DFT results

Calculations on LiAgIn₂Se₄ [I4̄] with DFT (PBEsol) (remark: doubtful) yield an ε_s of 10.8.
In the lab, MgF2 (P42/mnm) shows a static permittivity of 5.5. Calculations on rutile MgF₂ with DFT (r2SCAN) yield an ε_s of 5.1.
Calculations on RbUO₃Cl [P2₁/m] with DFT (PBEsol) yield an ε_s of 11.1.
Calculations on Al₆MoO₁₂ [R3̄] with DFT (PBEsol) yield an ε_s of 25.1.
As measured, unstrained AlP (F-43m) has a static permittivity of 9.8 (300 K). Calculations on 2H-AlP ((0001) biaxial strain, ε = -1.5%) with DFT (PBEsol) yield an ε_s of 10.5.
With DFT (PBEsol), we obtain for Li₂SiSe₃ [Cc] an ε_s of 7.8.
With DFT (PBEsol), we obtain for Ba₂MgUO₆ [Fm3̄m] ((111) biaxial strain, ε = +3%) an ε_s of 29.3.
Calculations on Zr2N2O [I4/mmm] (+3% biaxial strain in the (100) plane) with DFT (PBEsol) yield an ε_s of 15.7.
As measured, unstrained BaZrO3 (cubic perovskite, Pm-3m) has a static permittivity of 43. With DFT (r2SCAN), we obtain for cubic BaZrO₃ ((110) biaxial strain, ε = -3%) an ε_s of 59.5.
With DFT (PBEsol), we obtain for MgCd2HgS4 [I-42m] (remark: doubtful) an ε_s of 10.7.
Calculations on BaPbTi2O6 [Amm2] (at 20 GPa) with DFT (PBEsol) yield an ε_s of 302.3.
Calculations on K2TeI6 [I4/m] with DFT (PBEsol) yield an ε_s of 12.7.
Calculations on BaPbHgO₂Br₂ [Cm] with DFT (PBEsol) yield an ε_s of 15.8.
Calculations on half-Heusler ZrPtPb with DFT (PBEsol) yield an ε_s of 23.5.
Calculations on GaSnO₃ [P3̄1m] with DFT (PBEsol) yield an ε_s of 12.4.
Measurements on unstrained MgSiN2 (Pna21) find a static permittivity of 9.5 (powder). Calculations on chalcopyrite MgSiN₂ ((001) biaxial strain, ε = +1.2%) with DFT (PBEsol) yield an ε_s of 9.3.